Calculated properties

epsilon-iron monosilicide (P2_13, #198), at p = 3 GPa | PET-OMAD-S (machine-learned potential) | average κL at 300 K 16.86 W/m-K | average lattice thermal conductivity of the isotopically pure crystal at 300 K 17.08 W/m-K; vs measured: FeSi (P213) at ambient pressure: thermal conductivity 10.1 W/(m K) (293 K)
half-Heusler YNiSb | PET-MAD-S 1.6 (machine-learned potential) | average κL at 300 K 6.833 W/m-K | average lattice thermal conductivity of the isotopically pure crystal at 300 K 6.981 W/m-K; vs measured: thermal conductivity 2.3 W/(m K) (300 K, lattice part)
LiBSiO4 (I-4) | PET-OMAD-S (machine-learned potential) | average κL at 300 K 21.12 W/m-K | lattice thermal conductivity κ⊥ (normal to c) at 300 K 21.94 W/m-K | phonon thermal conductivity along the c-axis at 300 K 19.49 W/m-K | average lattice thermal conductivity of the isotopically pure crystal at 300 K 21.53 W/m-K
A-type Y2O3 (P-3m1) | PET-OMAD-S (machine-learned potential) | average κL at 300 K 4.821 W/m-K | lattice thermal conductivity κ⊥ (normal to c) at 300 K 5.052 W/m-K | phonon thermal conductivity along the c-axis at 300 K 4.359 W/m-K | average lattice thermal conductivity of the isotopically pure crystal at 300 K 4.823 W/m-K; vs measured: Y2O3 (Ia-3): thermal conductivity 13.6 W/(m K) (single crystal), thermal conductivity 14 W/(m K) (293 K); Y2O3 (cubic, Ia-3): thermal conductivity 13.5 W/(m K) (single crystal, 300 K)